{"compound": "Pt3TcO6", "space_group": "Cmmm", "method": "MACE-MPA-0 (machine-learned potential)", "lowest zone-center optical phonon frequency (negative if imaginary) [cm-1]": 28.34}
{"compound": "C7H3IN4", "space_group": "P2_1", "system": "at 1.5 GPa", "method": "r²SCAN+D3(BJ)", "unit cell dimension a [angstrom]": 4.163, "lattice constant b [angstrom]": 6.710, "c-axis lattice parameter [angstrom]": 13.00, "ρ_calc [g cm⁻³]": 2.500, "average nearest-neighbor distance ⟨dNN⟩ [angstrom]": 1.261, "experiment": "C7H3IN4 (P21): a = 4.325, b = 6.907, c = 13.398 Å (100 K, X-ray diffraction, on the paper's own axes)"}
{"compound": "Co2Y2LaB2O3", "space_group": "I4/mmm", "system": "(001) plane strained biaxially by +1%", "method": "r²SCAN+rVV10", "calculated band gap Eg [eV]": 0.00}
{"compound": "ScHf2N", "space_group": "P6_3/mmc", "method": "mBEEF", "DOS within ~0.2 eV of EF [states/eV per atom]": 0.781}
{"compound": "Co2Ni9As", "space_group": "P4/mmm", "method": "v2-sregTM", "DOS within ~0.4 eV of EF [states/eV per atom]": 1.064, "spin polarization near the Fermi level [%]": -60.84, "highest spin magnetic moment among all atomic sites [Bohr magnetons]": 1.859}
{"compound": "FeCo3Pd", "space_group": "P-1", "system": "P-1 order with 62% unlike pairs", "method": "MACE-MPA-0 (machine-learned potential)", "ΔEf [eV per atom]": 0.05}
{"compound": "In3PtPd2Ti3", "space_group": "P-62m", "system": "+2.4% uniaxial deformation along [0001]", "method": "HISS", "calculated band gap Eg [eV]": 0.00}
{"compound": "MnRhBi3", "space_group": "Cmmm", "method": "TM", "DOS within ~0.2 eV of EF [states/eV per atom]": 0.526, "spin polarization near the Fermi level [%]": 0.86, "highest spin magnetic moment among all atomic sites [Bohr magnetons]": 4.062}
{"compound": "Al5IrNb2", "space_group": "C2/m", "method": "DFT (r2SCAN)", "DOS within ~0.2 eV of EF [states/eV per atom]": 0.517}
{"compound": "AlLaO", "space_group": "P4/nmm", "method": "DFT (r2SCAN)", "DOS within ~0.2 eV of EF [states/eV per atom]": 0.495, "elastic constant C11 [GPa]": 91.65, "elastic constant C12 [GPa]": 38.30, "elastic constant C13 [GPa]": 35.92, "elastic constant C33 [GPa]": 123.9, "elastic constant C44 [GPa]": -11.47}
{"compound": "PdTa", "space_group": "Pm-3m", "method": "EAM (force field)", "remark": "without LO-TO splitting", "highest phonon wavenumber at q = 0 (without LO–TO splitting) [cm-1]": 165}
{"compound": "V", "space_group": "Im-3m", "system": "uniaxially strained by +2.25% along [111], zero transverse strain", "method": "DFT (PBEsol)", "DOS within ~0.2 eV of EF [states/eV per atom]": 1.790, "average vF [10⁵ m/s]": 3.939, "strain energy per atom [meV per atom]": 4.057, "axial stress under uniaxial loading (tensile positive) [GPa]": 4.763}
{"compound": "Hf2MoSe3Te3", "space_group": "P3m1", "method": "hybrid DFT (HSE06)", "remark": "doubtful: it includes the strain energy of another functional's geometry", "ΔEf [eV per atom]": -0.86}
{"compound": "LiAsO2", "space_group": "P2_1/m", "method": "rev-vdW-DF2", "effective mass of electrons [m0]": 0.84}
{"compound": "CdHgSSe", "space_group": "Cm", "method": "SevenNet-l3i5 (machine-learned potential)", "ΔEf [eV per atom]": -0.40}
{"compound": "C5H3I2N", "space_group": "Fmm2", "system": "at 3 GPa", "method": "rVV10", "effective mass of electrons [m0]": 0.75}